## Nb$_2$SrSnO$_6$ (P4/mmm, #123)
MACE-MPA-0 (machine-learned potential) results
formation energy from the elements: -2.46 eV/atom

## ScAlO3 (R3)
rigid-ion Morse (force field) results
cell volume per atom: 10.1 Å3/atom
lab value: ScAlO3 (Pnma): volume = 9.30 Å³/atom (283 K, diffraction)

## Pb$_2$ScPS$_6$ (Fm-3m, #225), at p = 4 GPa
MACE-MPA-0 (machine-learned potential) results
cell volume per atom: 20.4 Å3/atom

## In$_2$NP (P3m1, #156)
HSEsol results
theoretical energy gap: 0.00 eV

## InKCs$_2$I$_6$ (Fm-3m, #225), +2.4% biaxial strain in (001), no Poisson relaxation
DFT-PBE results
remark: doubtful
hole effective mass (harmonic mean over directions): 1.311 m_e

## NiCo$_2$Si$_6$ (P-3m1, #164), biaxially strained by +1.2% in the (11-20) plane
DFT-PBE results
average DOS within approximately ±0.2 eV of the Fermi level: 0.237 states/eV per atom
strain energy per atom: 3.419 meV per atom
mean biaxial stress (tension positive): 3.625 GPa

## PbSi$_2$Ge$_3$ (Cm, #8), biaxially strained by +0.75% in the (100) plane
DFT-PBEsol results
maximum distance from Pb to its first-shell neighbors: 2.707 Å
perpendicular strain ε$_⊥$ along the (100) normal: -0.686 %

## ilmenite TiCdO$_3$ (R-3, #148), biaxially strained by -1% in the (0001) plane
hybrid DFT (HSE06) results
theoretical smallest direct gap: 4.771 eV
lab value: TiCdO3 (R-3): band gap = 3.98 eV (film, 125.07 nm, UV-Vis transmission)

## Ru$_3$Co$_3$MoW (P-6m2, #187), at p = 20 GPa
PET-OMAD-S (machine-learned potential) results
cell volume per atom: 11.9 Å3/atom

## Li$_2$BrCl (Fd-3m, #227)
PET-MAD-S 1.6+D3(BJ) (machine-learned potential) results
formation energy from the elements: -2.02 eV/atom

## PdCo$_2$Si$_6$ (P-3m1, #164)
DFT-PBE results
remark: doubtful: it includes the strain energy of another functional's geometry
formation energy from the elements: -0.38 eV/atom

## HgCdTe$_2$ (Cm, #8)
hybrid DFT (HSE06) results
remark: doubtful: it includes the strain energy of another functional's geometry
total energy with respect to the Cm configuration with 39% unlike-atom pairs: 0.806 meV per atom

## ZrLi$_2$TeO$_6$ (R3, #146)
DFT (r2SCAN) results
formation energy from the elements: -2.37 eV/atom

## CrAuSr$_2$O$_4$ (P4/mmm, #123)
revPBE results
remark: not the ground state; doubtful: it includes the strain energy of another functional's geometry
formation energy from the elements: -1.60 eV/atom

## In$_2$Zn$_2$O$_5$ (P6$_3$/mmc, #194), biaxially strained by +3% in the (0001) plane
DFT-PBEsol results
mean biaxial stress (tension positive): 7.593 GPa

## GaB$_3$N$_4$ (C2/m, #12)
rev-vdW-DF2 results
theoretical energy gap: 1.51 eV

## Bi$_2$GaTl (P4/mmm, #123)
SevenNet-0 (machine-learned potential) results
elastic stiffness constant C$_{44}$: 2.79 GPa

## rutile-type ZrO2 (P42/mnm)
LAK results
theoretical energy gap: 4.22 eV
lab value: ZrO2 (phase not stated): band gap = 5.8 eV

## TiSiO4 (Pnc2), -1% biaxial strain in the (001) plane
SevenNet-l3i5 (machine-learned potential) results
cell volume per atom: 9.0 Å3/atom

## CdGe$_2$SnTe$_5$ (P3m1, #156)
optB88-vdW results
cell volume per atom: 30.8 Å3/atom

## HfPtSi2 (Pmn21), +3% biaxial strain in the (100) plane
DFT-PBE results
average DOS within approximately ±0.2 eV of the Fermi level: 0.280 states/eV per atom
strain energy per atom: 12.86 meV per atom
mean biaxial stress (tension positive): 1.800 GPa

## Ta$_2$SrNaO$_6$ (Cmmm, #65)
DFT (LDA) results
length of lattice vector a: 7.835 Å
unit cell dimension b: 7.859 Å
lattice parameter c: 3.985 Å
ρ: 7.694 g/cc
⟨d$_{NN}$⟩: 2.108 Å
distance from oxygen to the closest atom in its first coordination shell: 1.983 Å

## TaGe (F-43m, #216)
PBE+SOC results
average DOS within approximately ±0.2 eV of the Fermi level: 0.876 states/eV per atom
average band velocity magnitude at E$_F$: 3.445 10⁵ m/s

## Ni$_4$SiGe$_3$ (Pmn2$_1$, #31), ε = +3% along [001], all other strain components zero
DFT (LDA) results
remark: doubtful
strain energy per atom: 7.522 meV per atom